According to r2SCAN+rVV10, the indium gallium oxide InGa3O6 [P-1] has a volume of 11.3 Å³ per atom.
According to r²SCAN, CaHPO4 [P1] has a volume of 11.1 Å³ per atom. In experiments on CaHPO4 (P1), the volume is 11.05 Å³/atom (diffraction).